Ag2TeSe in Cm by r2SCAN+rVV10 -> mass per unit volume 6.75 g cm⁻³, ΔE vs. competing phases 88 meV/atom, atomization energy per atom 2.89 eV/atom, N(EF) 0.17 per eV per atom
NaKGeO3 in No. 33 by DFT-r2SCAN -> bulk modulus 50 GPa
Ba3Sc2O6 in I4/mmm by DFT-HSE06 -> calculated VBM–CBM gap 3.42 eV
Bi5Sc6Te (131) surface in No. 12 by r2SCAN+rVV10 -> E_vac − EF 3.91 eV
Al2Sr2O5 in No. 46, substitutional Hg impurity at the Al site by the study of a defect (r2SCAN, against HSE06's band edges, with one trapped carrier's self-interaction removed) -> formation energy of the defect with the Fermi level at mid-gap, under growth conditions that favour it 0.15 eV
In4AsTe3 in No. 139 by r2SCAN+rVV10 -> relative area of the {001} form in the equilibrium morphology 8.9 %
chalcopyrite MgGeAs2, substitutional Rh impurity at the Ge site by the study of a defect (r2SCAN, against HSE06's band edges) -> formation energy of the defect with the Fermi level at mid-gap, under growth conditions that favour it 2.84 eV
Ta2Zn3O8 in No. 15 by G0W0 with spin-orbit coupling -> calculated VBM–CBM gap 5.87 eV; vs measured: band gap = 4.5 eV (powder, UV-Vis diffuse reflectance)
Ir3La6Te in No. 11 by r2SCAN+rVV10 -> enthalpy of formation -0.92 eV/atom
Ti2Bi2O7 (210) surface in No. 227 by DFT-r2SCAN (remark: perhaps lowered by a distortion) -> specific surface energy 0.75 J m-2
Sc3Rh5B2 in P4/mbm by DFT-r2SCAN -> volume 13.8 Å3/atom; vs measured: volume = 13.68 Å³/atom (diffraction)
Ca2AlSnSi2O9F in P1 by DFT-r2SCAN -> magnetic moment 0.00 μB per atom
Ti5AuN4 in No. 194 by DFT-r2SCAN -> bulk modulus 239 GPa
BiTmTe3 in No. 11 by r2SCAN+D4 -> rigidity modulus 16 GPa, Young's modulus 39 GPa
GaMg2AgS4 in No. 31 by DFT-HSE06 -> enthalpy of formation -1.11 eV/atom
OsMg2Y3 (100) surface in No. 65 by DFT-r2SCAN -> specific surface energy 1.07 J m-2
PbSb2O6-type CaSb2O6 in P-31m, (0001) surface by r2SCAN+rVV10 -> electron affinity (semilocal DFT) 2.28 eV, IE (semilocal DFT) 5.90 eV
AgCaF5 in No. 2 by DFT-r2SCAN -> enthalpy of formation -2.44 eV/atom
Nd4Pt3Ga16 in P4/mmm by DFT-r2SCAN -> volume 19.0 Å3/atom
Ga3Pd5 in No. 55 by DFT-r2SCAN -> enthalpy of formation -0.64 eV/atom
BiDy3O3 in No. 12 by DFT-HSE06 (remark: 4f levels left out) -> calculated smallest valence-to-conduction band separation at the same k-point 1.07 eV, calculated Eg (with SOC) 0.64 eV
CuZrHfSi4 in No. 63 by DFT-r2SCAN -> mass per unit volume 6.71 g cm⁻³, ΔE vs. competing phases 7 meV/atom, atomization energy per atom 5.50 eV/atom, N(EF) 0.25 per eV per atom
SrPrInO4 in P212121 by DFT-HSE06 -> volume 15.4 Å3/atom
τ1-Al3Fe3Si2 (100) surface by DFT-r2SCAN -> E_vac − EF 4.46 eV